Mn₃STe₂ [Imm2, no. 44] was studied in PET-OMat-S (machine-learned potential) (remark: not the ground state), where its atomic volume equals 28.4 Å³/atom. Within PBEsol, K₂Li₂MoO₄ [C2/m, no. 12] is found to have an atomic volume of 12.9 Å³/atom. Ta₄Ni [I4/m, no. 87] was studied in r²SCAN, where its atomic volume equals 16.7 Å³/atom. MnFeGe₂ [P4/mmm, no. 123] (P4/mmm order with 67% unlike pairs) was studied in PBEsol, where its atomic volume equals 11.8 Å³/atom. Cd₄SSe₂Te [P4̄m2, no. 115] was studied in r²SCAN, where its atomic volume equals 29.5 Å³/atom. H4CuO2F2 [C2/m] was studied in rev-vdW-DF2, where its atomic volume equals 8.5 Å³/atom. Within MACE-MPA-0 (machine-learned potential), IrPdGe₂Si₂ [R3̄m, no. 166] is found to have an atomic volume of 17.0 Å³/atom. C₃₄H₅₄S₂ [P1̄, no. 2] was studied in rVV10, where its atomic volume equals 8.0 Å³/atom. As measured, C34H54S2 (P-1) has a volume of 8.61 Å³/atom (200 K, diffraction). Within r²SCAN, HfNb₆C₂N₅ [Imm2, no. 44] (at 12 GPa) is found to have an atomic volume of 10.7 Å³/atom. Fe₂Co₂Ni₅Au₃ [Cm, no. 8] was studied in PBEsol, where its atomic volume equals 12.3 Å³/atom. Within PET-MAD-S 1.6 (machine-learned potential), LaCuIn [P6₃/mmc, no. 194] (remark: doubtful: the cell's symmetry or starting geometry may have kept it from a lower structure) is found to have an atomic volume of 24.5 Å³/atom. Ru₅Pt₃ [C2/m, no. 12] was studied in PBEsol, where its atomic volume equals 13.9 Å³/atom. BaSrAl₄S₈ [C222, no. 21] (+2% biaxial strain in the (100) plane) was studied in SG4, where its atomic volume equals 24.5 Å³/atom. Within PBEsol, UCoGa₅ [P4/mmm, no. 123] (+1% biaxial strain in the (001) plane) is found to have an atomic volume of 16.7 Å³/atom. In the lab, unstrained UCoGa5 (P4/mmm) shows a volume of 17.21 Å³/atom (diffraction). Within HSE06, Pd₄NiCuSn₂ [Pmmm, no. 47] is found to have an atomic volume of 15.1 Å³/atom. Pb₇STe₆ [C2/m, no. 12] (+0.5% biaxial strain in the (001) plane) was studied in PBEsol, where its atomic volume equals 32.3 Å³/atom. Within PBEsol, MoCo₃ [I4/mmm, no. 139] is found to have an atomic volume of 11.2 Å³/atom. In the lab, MoCo3 (P63/mmc) shows a volume of 11.69 Å³/atom (diffraction). Within EAM (force field), Zr3Co2Cu [Cmmm] is found to have an atomic volume of 16.1 Å³/atom. Within HSE06, Au₂HgSiS₃Se [Cm, no. 8] is found to have an atomic volume of 24.9 Å³/atom. face-centered cubic rhodium (+2% biaxial strain in the (110) plane) was studied in MEAM (force field), where its atomic volume equals 14.1 Å³/atom. Experimentally, unstrained Rh (Fm-3m) has a volume of 13.75 Å³/atom (diffraction). LiAgAlInS₄ [I4̄, no. 82] was studied in PET-OMat-S+D3(BJ) (machine-learned potential), where its atomic volume equals 21.4 Å³/atom. Within PET-MAD-S 1.6 (machine-learned potential), Ca₄ZnSe₅ [R3̄m, no. 166] is found to have an atomic volume of 24.6 Å³/atom. Within PBEsol, Bi₃In₃ZrTe₈ [R3̄m, no. 166] is found to have an atomic volume of 33.3 Å³/atom. Sr₃Fe₂O₄F₂ [I4/mmm, no. 139] was studied in HSE06, where its atomic volume equals 14.1 Å³/atom. Within OFR2, Hf₃Mn₂Ag [P4/mmm, no. 123] is found to have an atomic volume of 16.6 Å³/atom. Within PBEsol, Hf4TeSe3 [Cc] (Cc order with 38% unlike pairs) is found to have an atomic volume of 19.8 Å³/atom. Ba₃Au₂Zn₂P₄ [P3̄m1, no. 164] (-3% biaxial strain in the (0001) plane) was studied in optPBE-vdW, where its atomic volume equals 24.2 Å³/atom. Within PBEsol, SrO2 [I4/mmm] (at 9 GPa) is found to have an atomic volume of 12.6 Å³/atom. In experiments on SrO2 (I4/mmm) at ambient pressure, the volume is 13.76 Å³/atom (diffraction). Within PBEsol, Ag₃Au₃O₄ [R3̄m, no. 166] (+2.4% uniaxial strain along [0001]) is found to have an atomic volume of 16.2 Å³/atom. AgSbS16F6 [C2/c] (at 2 GPa) was studied in HSE06+D3(BJ), where its atomic volume equals 19.1 Å³/atom. In the lab, AgSbS16F6 (C2/c) at ambient pressure shows a volume of 21.92 Å³/atom (diffraction). Within PBEsol, Zr8SiC3 [R-3m] (at 12 GPa) is found to have an atomic volume of 16.6 Å³/atom. Y2ZnN [Cmcm] was studied in PET-OMat-S (machine-learned potential), where its atomic volume equals 19.0 Å³/atom.